Calculated properties

formula & symmetry & system & expt. & functional & result \\
\hline
pyrite-type tin dioxide & Pa-3, #205 & - & SnO2 (P42/mnm): longitudinal speed of sound = 7.046 km/s (single crystal, Voigt-Reuss-Hill average of ultrasonic elastic constants), Debye temperature = 570 K; SnO2 (cassiterite, P42/mnm): transverse speed of sound = 3.4 km/s (mean value for mineral) & DFT (LDA) & isotropic aggregate V_P 6.914 km s⁻¹; polycrystalline transverse sound velocity 3.888 km s⁻¹; θ_D from elastic constants 583.2 K \\
(11-20) rhombohedral Al4AuPd surface & R-3m, #166 & film 8.5 angstroms in thickness & - & DFT (LDA) & theoretical E_gap 0.00 eV \\